Calculated properties

Task: estimate the HSE06 hybrid DFT result for chalcopyrite CdGeP2 (space group I-42d).
Answer: cell volume per atom 22.5 A^3/atom
When CdGeP2 (I-42d) is measured, the volume is 22.15 Å³/atom (diffraction).

Q: What does rev-vdW-DF2 give for TiSe$_{2}$ (space group P6$_{3}$mc) (pressurized to 1 GPa)?
A: The cell volume per atom is 21.3 A^3/atom.
As measured, TiSe2 (P-3m1) at ambient pressure has a volume of 21.80 Å³/atom (diffraction).